Ag6SnBi in Pmm2 was studied in GGA-PBEsol, where its theoretical bandgap energy equals 0.00 eV. In₅AlP₄As₂ in Cm, monoclinic (constrained to the Ga₅AlP₄As₂ lattice) was studied in HSE06@PBE, where its theoretical bandgap energy equals 1.71 eV. Within r²SCAN, HgCuAs in P4/nmm, tetragonal (at a pressure of 6 GPa) is found to have a theoretical bandgap energy of 0.00 eV. VWCN in R3m (+2% uniaxial strain along [0001]) was studied in GGA-PBEsol, where its theoretical bandgap energy equals 0.00 eV. Within GGA-PBEsol, CrN in P63/mmc (on the lattice of WN) is found to have a theoretical bandgap energy of 0.00 eV. Ta3CN2 in Amm2 (-3.6% biaxial strain in the (001) plane) was studied in GGA-PBEsol, where its theoretical bandgap energy equals 0.00 eV. Within PBE0@PBE, a two-dimensional (2D) nanosheet of HfPtS₂Se₂ (strained +1.6% along both in-plane axes) is found to have a theoretical bandgap energy of 2.02 eV. NaIF₂ in R3̄m, rhombohedral was studied in GGA-PBEsol, where its theoretical bandgap energy equals 2.40 eV. Within HSE06@PBE, Mg₂CdCaSe₄ in Cm, monoclinic (+3% biaxial strain parallel to (001)) is found to have a theoretical bandgap energy of 2.57 eV. ferroelectric LiNbO₃ (space group Cc before optimization) was studied in WC, where its theoretical bandgap energy equals 3.49 eV. In the lab, LiNbO3 (R3c) shows an optical gap of 3.91 eV (UV absorption edge at an absorption coefficient of 20 cm-1). In₂Ga₂AlN₅ in C222₁, orthorhombic (uniaxially strained by +1% along [010]) was studied in HSE06@PBE, where its theoretical bandgap energy equals 1.61 eV. Within rev-vdW-DF2, In2Al2P3Sb in Amm2 (Ima2 order) is found to have a theoretical bandgap energy of 0.42 eV.